At the PBEsol level, bct silicon [I4/mmm, no. 139] (remark: without LO-TO splitting) shows a top zone-centre optical mode of 533 cm-1. Experimentally, Si (Fd-3m) has a highest zone-centre phonon of 520.9 cm⁻¹ (Raman).

According to PET-OMAD-S (machine-learned potential), Mo2WAl9 [Fmmm, no. 69] has a compression modulus of 132 GPa.

At the HSE06 level, iron disilicide [Fmmm, no. 69] shows a magnetic moment of 0.0 Bohr magnetons per atom.

According to HSE06, Ru3As10P2 [P-1, no. 2] has a calculated density of 6.777 g/cm³, an average nearest-neighbor distance ⟨dNN⟩ of 2.372 angstrom, a cell length a of 4.970 angstrom, a b of 7.567 angstrom, a unit-cell edge length c of 7.954 angstrom and a mean interatomic distance between phosphorus and its 4 nearest neighbouring atoms of 2.374 angstrom.

At the LDA level, SrBeSbH [P3m1] (+3% uniaxial strain along [0001]) (remark: without LO-TO splitting) shows a top zone-centre optical mode of 1462 cm-1.

At the PBEsol level, Zn4SiGeO8 [F-43m, no. 216] shows a harmonic mean of the directional hole effective masses of 1.172 m_e, a G_VRH of 70.64 GPa, a Hill-averaged Young's modulus of 189.0 GPa, a highest Γ-point phonon frequency of the simulation cell of 770.2 cm-1, an energy of mixing ΔE_mix (reference states: Zn2GeO4 and Zn2SiO4, both in space group Fd-3m) of 3.434 meV per atom and an isotropic Poisson ratio (VRH) of 0.338.

According to LDA, RuAl2 [Fddd, no. 70] (-3% isotropic strain within the (001) plane) has a frequency of the lowest Γ-point optical mode (negative values denote imaginary frequencies) of 142.9 cm-1.

According to PET-OMAD-S+D3(BJ) (machine-learned potential), zincblende indium antimonide [F-43m, no. 216] has a volume per atom of 33 Å³ per atom. Experiment gives InSb (F-43m) a volume of 34.12 Å³/atom (diffraction).

According to r²SCAN, Cu2CdGeS2Te2 [Fmm2, no. 42] has a cell length a of 8.240 angstrom, a b of 8.284 angstrom, a unit-cell edge length c of 11.23 angstrom, a calculated density of 5.471 g/cm³ and an average nearest-neighbor distance ⟨dNN⟩ of 2.416 angstrom.

At the LDA level, CIN [R3m, no. 160] (under 4 GPa pressure) shows a calculated band gap Eg of 3.3 eV.

At the PET-OMat-S (machine-learned potential) level, Nb3Ta4Mo [P4/mmm, no. 123] shows a G_VRH of 26.88 GPa, a Hill-averaged Young's modulus of 76.94 GPa, a C11 of 252.3 GPa, a C12 of 158.8 GPa, a C13 of 153.7 GPa and a C33 of 248.7 GPa.

At the HSE06 level, BaAgP [P-6m2, no. 187] (-4.5% uniaxial strain parallel to [0001]) shows a volume per atom of 25 Å³ per atom. In experiments on unstrained BaAgP (P63/mmc), the volume is 25.76 Å³/atom (diffraction).

According to PBEsol, Fr6H2BrCl3 [Cm, no. 8] (+3% isotropic strain within the (100) plane) has a frequency of the lowest Γ-point optical mode (negative values denote imaginary frequencies) of 21.70 cm-1, an average high-frequency dielectric constant of 2.857 and an isotropically averaged refractive index n(λ → ∞) of 1.690.

According to HSE06, In3Al2SbSe6 [C2/m, no. 12] has an E_form of -0.5 eV per atom.

According to HSE03, Pb3Te4 [R-3m, no. 166] has a near-Fermi-level density of states (DOS, window half-width ≈ 0.2 eV) of 0.517 states/eV per atom.

At the r²SCAN level, Ta2Nb3VC6 [P3m1, no. 156] shows a cell length a of 3.136 angstrom, a unit-cell edge length c of 15.27 angstrom, a calculated density of 9.750 g/cm³ and an average nearest-neighbor distance ⟨dNN⟩ of 2.201 angstrom.

According to PET-OMat-S (machine-learned potential), BaSr2Mg2As4 [C2/m, no. 12] has a G_VRH of 24.45 GPa, a Hill-averaged Young's modulus of 61.32 GPa, a highest Γ-point phonon frequency of the simulation cell of 271.8 cm-1, an energy of mixing ΔE_mix (reference states: Ba3Mg2As4 and Sr3Mg2As4, both in space group C2/m) of 21.92 meV per atom, an isotropic Poisson ratio (VRH) of 0.254 and a longitudinal sound velocity vl (polycrystalline) of 4.144 km s⁻¹.

At the PBEsol+SOC level, Hf2IrCo3 [R-3m, no. 166] shows a magnetic moment of 0.5 Bohr magnetons per atom.

According to Hartree-Fock, LaAuSe2 [Pnnm, no. 58] has a calculated Eg^dir of 8.054 eV.

At the MACE-MPA-0 (machine-learned potential) level, Nb3C2 [P4/mbm, no. 127] shows a C44 of 106.5 GPa, an isotropic Poisson ratio (VRH) of 0.312, a longitudinal sound velocity vl (polycrystalline) of 7.425 km s⁻¹, a polycrystalline shear wave velocity of 3.879 km s⁻¹ and a Debye temperature from elastic constants of 559.9 K.

According to PBEsol, Fe6SnPb5 [Imm2, no. 44] has a near-Fermi-level density of states (DOS, window half-width ≈ 0.4 eV) of 0.823 states/eV per atom, a near-EF spin polarization of -26.17 %, a G_VRH of 45.18 GPa, a Hill-averaged Young's modulus of 114.6 GPa, a highest Γ-point phonon frequency of the simulation cell of 234.7 cm-1 and a largest atomic spin magnetic moment of 2.240 μB.

According to r²SCAN, NaSrAs [F-43m, no. 216] has a static dielectric constant κ of 9.

At the SevenNet-l3i5 (machine-learned potential) level, CsMg4SbBi2 [P4/mmm, no. 123] shows a frequency of the lowest Γ-point optical mode (negative values denote imaginary frequencies) of 24.63 cm-1.

According to HSE06, Hf2NbV5S12 [P1, no. 1] (+3.6% equibiaxial strain in (001), other strain components zero) has a calculated band gap Eg of 1.3 eV.

At the rMS-RPBEl level, MoAu [Pmmn, no. 59] (constrained to the TaAu lattice) shows a near-Fermi-level density of states (DOS, window half-width ≈ 0.2 eV) of 0.762 states/eV per atom.

According to r²SCAN, V2Ru3Ir3 [P-6m2, no. 187] has an E_form of -0.4 eV per atom.

At the rVV10 level, SnSe [P63mc] (on the lattice of GeSe) shows a frequency of the lowest Γ-point optical mode (negative values denote imaginary frequencies) of 33.19 cm-1.

At the SOGGA level, B20 RuGe (-3% uniaxial strain parallel to [001]) shows a ΔE vs. the undeformed cell of 7.857 meV per atom and a stress along the uniaxial loading direction (positive for tension) of -6.028 GPa.

At the PBEsol level, Sc2CdGa [Immm] shows a volume per atom of 20 Å³ per atom.

At the r²SCAN+D3(BJ) level, Cs3Br2Cl [Cmcm, no. 63] (remark: doubtful: it includes the strain energy of another functional's geometry) shows an E_form of -2.2 eV per atom.

At the r²SCAN level, Al6N2P3As [P3m1, no. 156] shows a volume per atom of 17 Å³ per atom.

According to PET-OMAD-S (machine-learned potential), Sc2SnSe4 [C2/m, no. 12] has a compression modulus of 44 GPa.